Calculated properties

Al5B2P7 (Cm), neutral P vacancy (next to 2 B), 28-atom cell / PBEsol+D3(BJ) (remark: doubtful) / net spin magnetisation per cell: 0.380 Bohr magnetons / max. atomic spin moment ms: 0.102 Bohr magnetons
D03 Fe3Ni / PBEsol / average DOS within approximately ±0.4 eV of the Fermi level: 1.131 states/eV per atom / spin polarization P close to the Fermi level: -52.06 % / G_Hill: 79.61 GPa / Young's modulus (Voigt–Reuss–Hill average): 211.4 GPa / max. atomic spin moment ms: 2.636 Bohr magnetons / ν_VRH: 0.328
Na2SeO4 (Fddd, #70) / HSE06@PBE / calculated bandgap: 5.68 eV
W2Se3Te (P3m1), neutral Se-on-W antisite (next to 3 Se and 3 Te), 24-atom cell, from the pure elements / PBE (remark: doubtful: it includes the strain energy of another functional's geometry) / E_f: 3.19 eV
K6CSe (C2/m, #12) / PBE+D3(BJ) / calculated bandgap: 0.00 eV
ordered Cs1.5Rb0.5Se3 (Cm, #8) / PBE / directionally averaged hole effective mass (harmonic mean): 2.291 m₀ / E_mix (ref. Rb2Se3 and Cs2Se3, both Cmc21): 5.551 meV/atom
HfZrN2 (P-6m2) / LDA / enthalpy of formation: -2.15 eV/atom
TiVO4 (I-4m2, #119) / PBE / enthalpy of formation: -2.67 eV/atom
In4Te2SeS (P3m1), Sb substituting for Se, 1 in 4 / PBE+D3(BJ) (remark: doubtful) / net spin magnetisation per cell: 0.179 Bohr magnetons / max. atomic spin moment ms: 0.027 Bohr magnetons
Ga4AlSb2As3 (Cm, #8) / PBE0@PBE / calculated bandgap: 1.63 eV
TaWMo, (100) surface slab, around 8 Å in thickness, indices relative to the ordered structure's axes / PBEsol / average DOS within approximately ±0.2 eV of the Fermi level: 0.979 states/eV per atom
Cd4Zn2SeSTe4 (C2, #5) / PET-OMAD-S (machine-learned potential) / G_Hill: 16.22 GPa / Young's modulus (Voigt–Reuss–Hill average): 43.64 GPa / maximum zone-centre phonon frequency ω_max of the modelled cell: 253.5 cm^-1 / E_mix (ref. Cd2ZnSTe2 and Cd2ZnSeTe2, both Imm2): -0.540 meV/atom / ν_VRH: 0.345 / isotropic aggregate VP: 3.480 km/s
La2SO6 (0 0 1) surface (C2/c, #15), 8.1 Å thick layer / LDA (remark: doubtful: it includes the strain energy of another functional's geometry) / E_surf: 0.94 J m⁻²
Al / PBE / cell volume per atom: 16.5 Å3/atom [experiment: volume 16.41 Å³/atom (diffraction)]
HgZnSeTe (P3m1, #156) / PBEsol+D3 / calculated occupied-unoccupied gap: 0.000 eV
ordered Zr0.25Hf0.75O2 (P2/m, #10), chlorine on the oxygen site (site 3 of 4), 1-in-16 replacement / PBE / substitutional energy: 4.37 eV
TaNb3O8 (Cmmm), neutral O vacancy (site 2 of 3), 24-atom cell / PBE / average DOS within approximately ±0.4 eV of the Fermi level: 0.278 states/eV per atom
18R-ZnS (R3m), Cu substituting for Zn (site 6 of 6), 5.56% Cu / PBEsol / calculated maximum gap around the Fermi energy: 1.754 eV / calculated occupied-unoccupied gap: 0.000 eV [experiment: undoped ZnS (phase not stated): band gap 3.67 eV]
WTaN2 (P-6m2, #187) / PBEsol / average DOS within approximately ±0.4 eV of the Fermi level: 0.386 states/eV per atom
Zn3SSe2 (P63mc), (10-10) surface, 10.3 Å film / PBE / E_surf: 0.29 J m⁻²
SiGe3O8 (P3) / MACE-MPA-0 (machine-learned potential) / cell volume per atom: 17.8 Å3/atom
SnSi5 (11-20) surface (P3m1, #156), H-terminated 7.9 Å slab / r2SCAN / nucleus-to-nucleus film thickness excluding hydrogen atoms: 6.363 Å / smallest separation between two non-hydrogen atoms: 2.343 Å
ThSi2-type BaGe2 (1 1 0) surface, 8.4 Å thick layer / r2SCAN / average DOS within approximately ±0.2 eV of the Fermi level: 0.394 states/eV per atom
ordered Ge0.7Si0.3 (Cm, #8), neutral germanium-on-silicon antisite (site 3 of 3), supercell size: 30 atoms, chemical potential limit: Si-rich / LDA (remark: doubtful: it includes the strain energy of another functional's geometry) / E_f: -0.09 eV
BeTe (F-43m), (110) surface, 5.9 Å film / PBE / calculated direct band gap: 1.802 eV [experiment: bulk BeTe (F-43m): smallest direct gap 4.1 eV (298 K)]
MgCdZnTe3 (P3m1, #156), neutral zinc-on-magnesium antisite, 24-atom supercell, elemental reference states / LDA / E_f: 1.25 eV
CdSb (0 1 0) surface (Pbca, #61), 8.3 Å thick layer / vdW-DF-cx / ionization potential (IP): 4.38 eV
Ge2SSe (P21/m), sheet, 1 layer / rev-vdW-DF2 / ionization potential (IP): 4.80 eV [experiment: Ge2SSe (alloy, Pnma): ionisation energy 5.6 eV (XPS)]
HfZrS2Se2 (P2/m, #10) / PBE+D3(BJ) / unit-cell edge length a: 5.938 Å / b-axis length: 3.676 Å / c lattice constant: 6.346 Å / crystal density: 5.897 g/cm^3 / mean NN distance: 2.583 Å / interaxial angle β in the conventional cell: 91.32 deg
NaMgAs (P4/nmm), (001) surface, 14.2 Å film / HSE06@PBE / calculated bandgap: 1.69 eV
MgAl2O4 (R3m), N substituting for O (site 2 of 4), 1 in 16 / PBE+D4 / net spin magnetisation per cell: 1 Bohr magnetons / max. atomic spin moment ms: 0.792 Bohr magnetons
ordered Ge0.5Sn0.5O2 (0 1 0) surface (Cmmm, #65), 6.6 Å thick layer / HSE06@PBE / ionization potential (IP): 9.04 eV